Calculated properties

LiH [Fm-3m] | PBE | polycrystalline Poisson's ratio ν (Hill average) 0.076 | aggregate compressional wave velocity VP 10.66 km s⁻¹ | polycrystalline shear wave velocity 7.221 km s⁻¹ | elastic Debye temperature θD 1173 K; vs observed: Poisson's ratio 0.089 (powder, ultrasonic pulse-echo), longitudinal speed of sound 10.67 km/s (polycrystal, 298 K, 6Li isotope, ultrasound), transverse speed of sound 6.7 km/s (polycrystal, 298 K, 7Li isotope, shock waves), Debye temperature 953 K (0 to 300 K, calorimetric, 7LiH, average over temperature range)